{"formula": "rocksalt LaN", "xc": "DFT (PBE)", "a-axis length [angstrom]": 5.311, "measured": "a = 5.305 Å (powder)"}
{"formula": "CuDyGe", "sg": "P6_3mc, #186", "xc": "DFT (PBE)", "a-axis length [angstrom]": 4.259, "cell length c [angstrom]": 7.279, "measured": "a = 4.231, c = 7.179 Å (polycrystal, 300 K, powder XRD)"}
{"formula": "NaCl-type AsYb", "xc": "r2SCAN+D4", "a-axis length [angstrom]": 5.755, "measured": "a = 5.698 Å (diffraction)"}
{"formula": "Al14Ca12O33", "sg": "I-4, #82", "xc": "DFT (PBE)", "a-axis length [angstrom]": 12.109, "cell length c [angstrom]": 12.005}
{"formula": "Bi3CsSe5", "sg": "Pnma, #62", "xc": "optB86b-vdW", "a-axis length [angstrom]": 22.550, "cell length b [angstrom]": 4.162, "cell length c [angstrom]": 12.455, "measured": "a = 22.74, b = 4.171, c = 12.472 Å (293 K, diffraction, on the paper's own axes)"}
{"formula": "H3PO4", "sg": "P21/c", "xc": "vdW-DF3-opt2", "a-axis length [angstrom]": 5.753, "cell length b [angstrom]": 4.764, "cell length c [angstrom]": 11.421, "β [degrees]": 95.19}
{"formula": "NiS5Ta2", "sg": "Cmcm, #63", "xc": "DFT-LDA", "a-axis length [angstrom]": 3.331, "cell length b [angstrom]": 11.948, "cell length c [angstrom]": 14.863, "measured": "a = 3.415, b = 12.146, c = 15.097 Å (orthorhombic, earlier experimental structure determination, on the paper's own axes)"}
{"formula": "C15 Ir2Lu", "xc": "r2SCANh", "a-axis length [angstrom]": 7.451, "measured": "a = 7.443 Å (C15)"}